BiSbSe₂Te (P2/m)
functional: PET-MAD-S 1.6+D3(BJ) (machine-learned potential)
incompressibility: 35 GPa
measured: BiSbSe2Te (alloy, R-3m): bulk modulus = 46.5 GPa (high-pressure X-ray diffraction)

Co (Fm-3m)
functional: GGA-PBEsol
incompressibility: 236 GPa
measured: bulk modulus = 187 GPa (fcc)

AgAu₂Pt₃ (C2)
functional: EAM (force field)
incompressibility: 218 GPa

B1 hafnium mononitride
functional: r²SCAN
incompressibility: 284 GPa
measured: bulk modulus = 306 GPa (rock salt, from single-crystal elastic constants)

C₂Ge₈SiSn (Cm)
functional: PET-OMat-S (machine-learned potential)
incompressibility: 71 GPa

PbZn (P4/mmm)
functional: GGA-PBEsol
remark: doubtful: the k-mesh, or the interpolation on it, may be too coarse
incompressibility: 53 GPa

Al₂Ga₄N₅P (P3m1)
functional: PET-MAD-S 1.6 (machine-learned potential)
incompressibility: 166 GPa

CdPb₃Te₄ (C2/m)
functional: PET-OMat-S (machine-learned potential)
incompressibility: 39 GPa

CdHgS₃Zn (Imm2)
functional: Stillinger-Weber (force field)
incompressibility: 72 GPa

Al3Ga2AsSb4 (Cm)
functional: PET-OMAD-S (machine-learned potential)
incompressibility: 52 GPa

Ni2CuSn (Ama2)
functional: PET-OMat-S (machine-learned potential)
incompressibility: 148 GPa

Al₆GaN₇ (R3m)
functional: GGA-PBEsol
incompressibility: 200 GPa

As₃HgNaSbSc₃ (R3m)
functional: GGA-PBE
incompressibility: 43 GPa

Nb (Im-3m)
functional: LDA
incompressibility: 195 GPa
measured: bulk modulus = 169 GPa (bcc)

Fe (iron) (Fm3̄m)
functional: PET-OMat-S (machine-learned potential)
incompressibility: 109 GPa
measured: Fe (body-centered cubic, Im-3m): bulk modulus = 164.4 GPa (300 K, energy-dispersive X-ray diffraction)

Hf₂N₆Ta₃Zr (P6̄2m)
functional: GGA-PBE
incompressibility: 291 GPa